At the revPBE level, Pb₄CGe₃ [Amm2] (remark: doubtful: it includes the strain energy of another functional's geometry) shows a formation enthalpy of 0.6 eV per atom.
According to PET-OMAD-S (machine-learned potential), IrMo [Pm-3m] has a formation enthalpy of 0.3 eV per atom.
According to DFT (PBEsol), BiInCs₂Cl₆ [P4/mmm] has a formation enthalpy of -1.4 eV per atom.
According to PET-OMat-S (machine-learned potential), Ba₂KPCl₂ [P-6m2] has a formation enthalpy of -1.8 eV per atom.
According to DFT (PBEsol), SnNbBa₂O₆ [P4/mmm] has a formation enthalpy of -2.6 eV per atom.
At the SevenNet-0 (machine-learned potential) level, MgZnSe2 [Cm] shows a formation enthalpy of -1.0 eV per atom.
According to rVV10, MoWSe₄ [P-6m2] has a formation enthalpy of -0.5 eV per atom.
At the PET-MAD-S 1.6 (machine-learned potential) level, Hg6STe5 [P-4m2] shows a formation enthalpy of -0.2 eV per atom.
According to SevenNet-0 (machine-learned potential), HfSiO₄ [C2/m] has a formation enthalpy of -3.1 eV per atom. In experiments on HfSiO4 (I41/amd), the formation enthalpy is -2050 kJ/mol (powder, 298 K, drop solution calorimetry).
According to DFT (PBE), FeTaGe [P-62m] (spins ferromagnetic) (remark: doubtful: it includes the strain energy of another functional's geometry) has a formation enthalpy of -0.3 eV per atom.
According to r2SCAN+D3(BJ), InSbTe₃ [C2/m] has a formation enthalpy of -0.3 eV per atom.
At the DFT (PBE) level, Fe₈Pr₆Mg₁₅C [Fm-3m] shows a formation enthalpy of 0.3 eV per atom.
At the r2SCAN meta-GGA level, OsCaO₃ [I4/mcm] (remark: doubtful: it includes the strain energy of another functional's geometry) shows a formation enthalpy of -1.9 eV per atom.
According to DFT (PBEsol), Nb₂LiCsO₆ [R32] has a formation enthalpy of -2.4 eV per atom.
At the MACE-MPA-0 (machine-learned potential) level, SnTiPbSrSe₆ [F-43m] shows a formation enthalpy of -0.6 eV per atom.
According to DFT (PBE), ZrTiCaSrO₆ [F-43m] has a formation enthalpy of -3.2 eV per atom.
At the DFT-LDA level, NbTiBa₂Se₆ [P-3m1] (remark: doubtful: it includes the strain energy of another functional's geometry) shows a formation enthalpy of -1.6 eV per atom.
According to r2SCAN meta-GGA, Mg₄GeSiO₈ [F-43m] has a formation enthalpy of -2.8 eV per atom.
At the DFT (PBE) level, a sheet of WMoS4 shows a formation enthalpy of -0.7 eV per atom.
According to DFT (PBEsol), Ni₆Fe₅Mn [P4/mmm] has a formation enthalpy of 0.0 eV per atom.
At the DFT (PBEsol) level, Ti2TaCo3 [P4/mmm] shows a formation enthalpy of -0.3 eV per atom.
At the DFT (PBEsol) level, NiCdTe₂ [Cm] shows a formation enthalpy of -0.1 eV per atom.
According to DFT (PBEsol), ZnPbSe₂ [R-3m] has a formation enthalpy of -0.4 eV per atom.
At the DFT (PBEsol) level, AuAlSSe [R3m] (remark: doubtful: it includes the strain energy of another functional's geometry) shows a formation enthalpy of -0.4 eV per atom.
According to PBE+U, Co₉EuSi₂ [I4₁/amd] has a formation enthalpy of -0.2 eV per atom.
According to DFT-LDA, Sn₂GeSi [P3m1] (remark: doubtful: it includes the strain energy of another functional's geometry) has a formation enthalpy of 0.1 eV per atom.
According to PET-OMat-S (machine-learned potential), GaNbS4 [P-6m2] (remark: doubtful: it includes the strain energy of another functional's geometry) has a formation enthalpy of -0.5 eV per atom.
According to RPBE, NiPtCo₂ [P4/mmm] has a formation enthalpy of -0.1 eV per atom.
According to PBE+D3, Ga₄Te₂SeS [P3m1] (remark: doubtful: it includes the strain energy of another functional's geometry) has a formation enthalpy of -0.5 eV per atom.
According to LAK, Pb₂LiRbCl₆ [P4/mmm] (remark: doubtful: it includes the strain energy of another functional's geometry) has a formation enthalpy of -1.6 eV per atom.
At the DFT (PBEsol) level, Mg₂SbBr [P-6m2] shows a formation enthalpy of -0.7 eV per atom.
According to MACE-MPA-0 (machine-learned potential), BIn2N3 [P3m1] has a formation enthalpy of 0.2 eV per atom.